At the DFT-HSE06 level, the (001) facet of intermetallic Mn<sub>2</sub>Pd<sub>3</sub> (space group I4/mmm) (15.5 Å thick film) (remark: not the ground state) shows a computed band gap of 0.0 eV.
At the DFT-HSE06 level, the (10-11) facet of intermetallic W<sub>7</sub>Co<sub>6</sub> (space group R-3m) (8.1 Å thick film) shows a computed band gap of 0.0 eV.
At the DFT-PBEsol level, a (10-10)-oriented film of GdPdSb (gadolinium palladium antimonide) (roughly 8 Å in thickness, outermost Pd sites occupied by Pt) shows a computed band gap of 0.0 eV.
According to vdW-DF2, Nb2MoWSe8 (space group Pm) has a computed band gap of 0.0 eV.
At the HISS level, a (100)-oriented film of intermetallic Ta<sub>4</sub>W (around 7 Å thick, {210} surface in the parent cubic setting) shows a computed band gap of 0.0 eV.
At the DFT (LDA) level, the (11-20) facet of intermetallic FeCo<sub>7</sub> (space group P-6m2) (6.1 Å thick film) shows a computed band gap of 0.0 eV.
At the HISS level, the (110) surface of MgIr2In (space group Fm-3m) (11.1 Å film) shows a computed band gap of 0.0 eV.
At the DFT-HSE06 level, the (11-20) facet of intermetallic Ru<sub>2</sub>Co<sub>2</sub>NiAl<sub>5</sub> (space group R-3m) (8.2 Å thick film) shows a computed band gap of 0.0 eV.
At the r2SCAN+rVV10+SOC level, the (010) facet of intermetallic W<sub>7</sub>Ag (space group Cmmm) (8.9 Å thick film) shows a computed band gap of 0.0 eV.
At the r2SCAN+D3(BJ) level, Pt<sub>3</sub>SnS<sub>4</sub>Se<sub>4</sub> (space group Cm) shows a computed band gap of 0.8 eV.
According to DFT-HSE06, the (11-20) facet of Y<sub>2</sub>CS (space group P6<sub>3</sub>/mmc) (9.2 Å thick film) has a computed band gap of 0.7 eV.
At the DFT (LDA) level, the (10-10) facet of MgRuAs (magnesium ruthenium arsenide) (space group P-62m) (17.3 Å thick film) shows a computed band gap of 0.0 eV.
At the evGW0@r2SCAN level, In<sub>5</sub>PAs<sub>4</sub> (space group Imm2) shows a computed band gap of 0.5 eV.
At the DFT-r2SCAN level, the (11-20) facet of intermetallic MnNiSn (space group P6<sub>3</sub>/mmc) (4.3 Å thick film) shows a computed band gap of 0.0 eV.
According to DFT-r2SCAN, the (100) facet of PbFCl-type BaFI (9.2 Å thick film) has a computed band gap of 4.5 eV.
According to DFT-r2SCAN, CsPbIBr2 (space group Cmc21) has a computed band gap of 3.2 eV.
According to DFT-PBEsol, In4AlPSb4 (space group Imm2) has a computed band gap of 0.0 eV.
At the HSE12 level, the (001) facet of MgHfSb (magnesium hafnium antimonide) (space group P4/nmm) (7.3 Å thick film) shows a computed band gap of 0.0 eV.
According to DFT (LDA), the (110) facet of intermetallic Mg<sub>2</sub>NiAg (space group Fm-3m) (11.1 Å thick film) has a computed band gap of 0.0 eV.
According to DFT-HSE06, the (110) facet of Rb<sub>2</sub>AgNiF<sub>6</sub> (rubidium silver nickel fluoride) (space group Fm-3m) (8.9 Å thick film) (remark: doubtful) has a computed band gap of 0.6 eV.
According to DFT-HSE06, the (010) surface of FeCo2B (space group Pnma) (16.3 Å film) has a computed band gap of 0.0 eV.
At the DFT-HSE06 level, the (110) facet of intermetallic Hf<sub>5</sub>MnFe<sub>4</sub> (space group P4/mmm) (4.4 Å thick film) shows a computed band gap of 0.0 eV.
At the HSE03 level, the (110) surface of wolframite-type ScTaO4 (space group P2/c) (7.3 Å film) shows a computed band gap of 4.8 eV.
According to HISS, Rb<sub>2</sub>LiAlH<sub>6</sub> (rubidium lithium aluminum hydride) (space group Fm-3m) has a computed band gap of 3.8 eV.
At the r2SCAN+SOC level, the (001) surface of InBr2 (space group Pnna) (10.3 Å film) shows a computed band gap of 3.2 eV.
At the DFT-PBEsol level, the (100) facet of intermetallic TaWMo (space group Fmm2) (6.4 Å thick film) shows a computed band gap of 0.0 eV.
According to PBEsol+DMFT, a sheet of Fe3GeTe2 (space group P63/mmc) (1 layer) has a computed band gap of 0.0 eV.
At the GW (G₀W₀@r2SCAN) level, Sn4TeS7 (space group P3m1) shows a computed band gap of 1.8 eV.
At the vdW-DF-cx level, a free-standing 2D crystal of zirconium diselenide (ZrSe<sub>2</sub>) (space group R-3m) (3 monolayers) shows a computed band gap of 0.4 eV. As measured, ZrSe2 (P-3m1) has a band gap of 1.1 eV (film, doped, 1 layer, 300 K, ARPES).
At the MS2 level, ZrRb<sub>2</sub>Cl<sub>4</sub>Br<sub>2</sub> (space group I4/m) shows a computed band gap of 3.7 eV. Experimentally, ZrRb2Cl4Br2 (alloy, Fm-3m) has an optical gap of 3.78 eV (optical band gap).
At the MS0 level, ordered In0.1Ga0.1Al0.8N (space group P4/m) shows a computed band gap of 3.2 eV.
At the DFT-r2SCAN level, the (110) facet of KBaSb (potassium barium antimonide) (space group F-43m) (11.5 Å thick film) shows a computed band gap of 1.2 eV.